Computed values

## Na2TlNbO4 (space group I-42m)
GAM results
lowest q = 0 optical phonon frequency ν_opt (minus sign if imaginary): 49.37 cm-1
average electronic part of the relative permittivity: 3.546
direction-averaged n(0): 1.883
extraordinary minus ordinary refractive index: -0.068

## TaMoN (space group P4/nmm)
hybrid DFT (HSE06) results
lowest q = 0 optical phonon frequency ν_opt (minus sign if imaginary): 116.7 cm-1

## CsNaMg2Sb2 (space group P-3m1), on the lattice of CsNaCd2Sb2
DFT (r2SCAN) results
lowest q = 0 optical phonon frequency ν_opt (minus sign if imaginary): 42.76 cm-1

## Mg2LaHgP3 (space group P6_3/mmc), uniaxial strain ∥ [11-20]: +2.4%, transverse dimensions constant
DFT (r2SCAN) results
lowest q = 0 optical phonon frequency ν_opt (minus sign if imaginary): 23.45 cm-1

## TaCu (space group Pmmn)
PET-MAD-S 1.6 (machine-learned potential) results
remark: doubtful: it relaxed to a cell whose proportions differ from the given one's by over 8%
lowest q = 0 optical phonon frequency ν_opt (minus sign if imaginary): 109.2 cm-1

## Ba2SeH2 (space group I4/mmm), ε_biax = +0.5% in the (100) plane
hybrid DFT (HSE06) results
lowest q = 0 optical phonon frequency ν_opt (minus sign if imaginary): 69.90 cm-1

## Nb2VRh (space group P4/mmm)
hybrid DFT (HSE06) results
lowest q = 0 optical phonon frequency ν_opt (minus sign if imaginary): 78.87 cm-1

## LiScSn2O6 (space group R3), uniaxial strain ∥ [0001]: +2.4%, transverse dimensions constant
hybrid DFT (HSE06) results
lowest q = 0 optical phonon frequency ν_opt (minus sign if imaginary): 143.8 cm-1

## CaAl2O4 (space group P2_1/m)
rigid-ion Morse (force field) results
lowest q = 0 optical phonon frequency ν_opt (minus sign if imaginary): 171.5 cm-1

## Ra3CaO4 (space group Cmmm)
optPBE-vdW results
lowest q = 0 optical phonon frequency ν_opt (minus sign if imaginary): -127.4 cm-1

## BCl3 (space group P63/m)
HSE06+D3 results
lowest q = 0 optical phonon frequency ν_opt (minus sign if imaginary): 30.05 cm-1

## ordered Mg0.4Hg0.6S0.2Te0.8 (space group R3m)
DFT (r2SCAN) results
lowest q = 0 optical phonon frequency ν_opt (minus sign if imaginary): 14.81 cm-1

## MgSn3S2Se2 (space group R3m)
DFT (r2SCAN) results
lowest q = 0 optical phonon frequency ν_opt (minus sign if imaginary): 36.00 cm-1

## wurtzite InP (space group P6_3mc), [11-20]–[0001] shear strain: +3%
DFT (r2SCAN) results
lowest q = 0 optical phonon frequency ν_opt (minus sign if imaginary): 53.86 cm-1

## Ge3N4 (space group P31c), +1.2% uniaxial strain along [11-20]
DFT-PBEsol results
lowest q = 0 optical phonon frequency ν_opt (minus sign if imaginary): 111.5 cm-1
average electronic part of the relative permittivity: 5.218
direction-averaged n(0): 2.284
expt.: unstrained Ge3N4 (Fd-3m): refractive index 2.4 (Brillouin scattering combined with laser ultrasonics)

## Ba2GaTaO6 (space group Fm-3m)
DFT (r2SCAN) results
lowest q = 0 optical phonon frequency ν_opt (minus sign if imaginary): 131.9 cm-1
average lattice thermal conductivity at 300 K: 7.697 W/m·K
direction-averaged lattice contribution to the thermal conductivity at 300 K with every element isotopically pure: 7.727 W/m·K